{"compound": "Hf3RuRh2", "space_group": "P4/mmm", "system": "at 16 GPa", "method": "r²SCAN+rVV10", "calculated Eg [eV]": 0.00}
{"compound": "rhombohedral Hf2Zr2C3O", "space_group": "No. 166", "method": "GGA-PBEsol", "remark": "without LO-TO splitting", "highest optical phonon frequency at Γ [cm-1]": 655}
{"compound": "trigonal Sr3Mg2Li2As4", "space_group": "No. 164", "method": "GGA-PBEsol", "electron effective mass m* [mₑ]": 0.37}
{"compound": "rhombohedral Pd3AuSn6", "space_group": "No. 166", "method": "HSE", "DOS near EF (about ±0.2 eV) [states/eV per atom]": 0.284}
{"compound": "monoclinic FeSbSe", "space_group": "No. 14", "system": "+2.4% (001) biaxial strain, out-of-plane dimension fixed", "method": "GGA-PBEsol", "remark": "doubtful", "reciprocal of the direction-averaged inverse hole effective mass [mₑ]": 0.894}
{"compound": "rhombohedral Pt2Cu3Ag2", "space_group": "No. 160", "method": "SOGGA11", "DOS near EF (about ±0.2 eV) [states/eV per atom]": 0.367}
{"compound": "tetragonal SrMg4Ge3", "space_group": "No. 123", "method": "r²SCAN", "volume per atom [A^3/atom]": 22.6}
{"compound": "OsO4", "space_group": "I-42m", "system": "at 2 GPa", "method": "HSE06+D3", "calculated Eg [eV]": 4.38}
{"compound": "Y4Ag2ZnGa", "space_group": "R-3m", "method": "HSE", "DOS near EF (about ±0.2 eV) [states/eV per atom]": 0.513}
{"compound": "rhombohedral Pb4GeS2Se3", "space_group": "No. 166", "system": "-0.5% (11-20) biaxial strain", "method": "HSE", "calculated Eg [eV]": 0.61}
{"compound": "TiPtTe4", "space_group": "P2/m", "method": "vdW-DF2", "DOS near EF (about ±0.2 eV) [states/eV per atom]": 0.634}
{"compound": "cubic Au7Al", "space_group": "No. 225", "method": "PBEsol+D3(BJ)-ATM", "DOS near EF (about ±0.2 eV) [states/eV per atom]": 0.302}
{"compound": "CdCN2", "space_group": "R-3m", "system": "-2.4% biaxial strain in the (0001) plane, other dimensions held", "method": "GLLB-SC", "electron effective mass m* [mₑ]": 0.74}
{"compound": "orthorhombic NbAs", "space_group": "No. 63", "experiment": "NbAs (I41md): volume = 17.39 Å³/atom (diffraction)", "method": "HISS", "volume per atom [A^3/atom]": 16.7}
{"compound": "rhombohedral ordered Na0.5Li0.5TaO3", "space_group": "No. 146", "system": "ordering with R3 symmetry, 46% of pairs unlike", "method": "HSE", "remark": "doubtful: two programs disagree under PBEsol", "energy per atom referenced to the R3-ordered phase with 100% unlike pairs [meV/atom]": 18.88}
{"compound": "rhombohedral TaTiNbW4Cr", "space_group": "No. 166", "system": "ordering with R-3m symmetry, 100% of pairs unlike", "method": "r²SCAN+rVV10", "volume per atom [A^3/atom]": 15.7}
{"compound": "TaRh6Ga", "space_group": "P4/mmm", "method": "r²SCAN", "volume per atom [A^3/atom]": 14.2}
{"compound": "rhombohedral ZnAl2Se4", "space_group": "No. 166", "experiment": "ZnAl2Se4 (I-4): band gap = 3.52 eV (13 K, optical energy gap)", "method": "r²SCAN+D3(BJ)", "calculated Eg [eV]": 1.46}
{"compound": "rhombohedral TiMoRuCo3", "space_group": "No. 160", "method": "GGA-PBEsol", "DOS near EF (about ±0.2 eV) [states/eV per atom]": 1.574}
{"compound": "orthorhombic ordered Mg0.4Hg0.6S0.4Te0.6", "space_group": "No. 44", "system": "at a pressure of 6 GPa", "method": "GAM", "volume per atom [A^3/atom]": 24.3}
{"compound": "tetragonal V6MoFe", "space_group": "No. 123", "system": "+2.4% (001) biaxial strain", "method": "r²SCAN", "remark": "doubtful", "ΔE vs. the undeformed cell [meV/atom]": 16.33}
{"compound": "tetragonal BaLa2Nb2O9", "space_group": "No. 139", "system": "under uniaxial strain of +1% in the [100] direction", "method": "HSE", "volume per atom [A^3/atom]": 14.2}
{"compound": "Ru6Al5Si", "space_group": "Cmmm", "method": "GGA-PBEsol", "E_f [eV per atom]": -0.66}
{"compound": "TlPbBr3", "space_group": "Pnma", "method": "r²SCAN", "calculated smallest direct gap [eV]": 3.159}